Compound, Symmetry, System, expt., Theory, Remark, Computed smallest direct gap [eV]
wurtzite BeTe, P63mc, -, "BeTe (zinc blende, F-43m): smallest direct gap 4.1 eV (300 K, optical reflection)", GW (G0W0@PBE), -, 3.815
spinel magnesium orthogermanate, -, +2.25% biaxial strain in the (001) plane, "Mg2GeO4 (spinel, Fd-3m): optical gap 5.1 eV (film, spectroscopic ellipsometry)", HSE06@PBE, -, 4.899
anti-La2O3-type Mg3Sb2, -, -, -, PBE+D3(BJ), doubtful: the gap is so narrow that the bands may be crossed or inverted, 1.132
diamond (carbon), -, -, "smallest direct gap 7.3 eV (diamond, 298 K)", DFT-HSE06, -, 7.027
zinc blende gallium arsenide, F-43m, -, band gap 1.35 eV (cubic), GW (G0W0@LDA), -, 0.981
GeSiC2, P-4m2, -, -, mBJ, -, 2.565
Al2PAs, P3m1, +2.4% biaxial strain in the (11-20) plane, -, GW (G0W0@PBE), -, 2.454
B2AlP2Sb, P3m1, -, -, PBE0, -, 2.136
cubic perovskite potassium tantalate, -, -3% uniaxial strain along [001], "unstrained KTaO3 (Pm-3m): smallest direct gap 4.35 eV (single crystal, spectroscopic ellipsometry)", GW (G0W0@PBE), -, 3.939
GaYN2, P3m1, -, -, HSE06@PBE, -, 2.240
zinc blende SiGe, -, -1% biaxial strain in the (001) plane, -, GW (G0W0@PBE), -, 2.666
wurtzite zinc oxide, P6_3mc, +0.75% biaxial strain in the (0001) plane, unstrained ZnO (P63mc): band gap 3.44 eV, DFT (LDA), -, 1.050
HfSiC2, P3m1, "+1.6% biaxial strain in the (0001) plane, other dimensions held", -, HSE06@PBE, -, 2.322
zinc blende lithium iodide, F-43m, -, "LiI (rock salt, Fm-3m): band gap 6.1 eV (mostly low-temperature values)", DFT (LDA), -, 4.329
boron nitride, Fmm2, -, "BN (hexagonal layered, P63/mmc): smallest direct gap 6.36 eV (film, 300 K, photocurrent excitation spectroscopy)", PBE+rVV10L, -, 4.490
zinc-blende CdSe, F-43m, -0.5% biaxial strain in the (001) plane, "unstrained CdSe (sphalerite, F-43m): band gap 1.7 eV (300 K, direct)", HSEsol, -, 1.435
MgCdSSe, P3m1, -, -, DFT-PBEsol, -, 1.625
LiZnP, F-43m, at 4 GPa, -, DFT-HSE06, -, 2.924
perovskite KZnF3, Pm-3m, at 3 GPa, -, DFT-PBEsol, -, 5.731
Al4As3Sb, I-42m, -, -, MS2, -, 1.508
SiSn, P-6m2, -, -, TPSS, doubtful: the gap is so narrow that the bands may be crossed or inverted, 0.144
wurtzite AlP, P63mc, -, "AlP (zincblende, F-43m): smallest direct gap 3.62 eV (300 K, excitonic gap, photoluminescence)", DFT-PBEsol, -, 2.313
zinc blende indium phosphide, F-43m, -3% uniaxial strain along [001], unstrained InP (F-43m): band gap 1.35 eV (300 K), SCAN, -, 0.915
rock salt sodium chloride, -, -, band gap 9.0 eV (approximate value), DFT-PBE, -, 4.963